Computed values

With PBEsol+D3, we obtain for stannite-type Cu<sub>2</sub>HgSiTe<sub>4</sub> (remark: doubtful: the gap is so narrow that the bands may be crossed or inverted) a calculated energy gap of 0.05 eV. With r2SCAN+D3(BJ), we obtain for Bi2Te3-type In2Te3 (space group R-3m) a volume of 30.8 A^3/atom. Experimentally, In2Te3 (F-43m) has a volume of 35.18 Å³/atom (diffraction). Calculations on HfCoSi (space group No. 62) (-2% biaxial strain in the (010) plane) with r2SCAN meta-GGA yield a d<sub>max</sub> from Co to its first coordination shell of 2.400 angstrom and a (010) out-of-plane strain of 1.712 %. Calculations on PtCo2CuRuAl5 (space group Cm) with r2SCAN meta-GGA yield a density of states within about 0.2 eV of the Fermi energy of 0.558 states/eV per atom.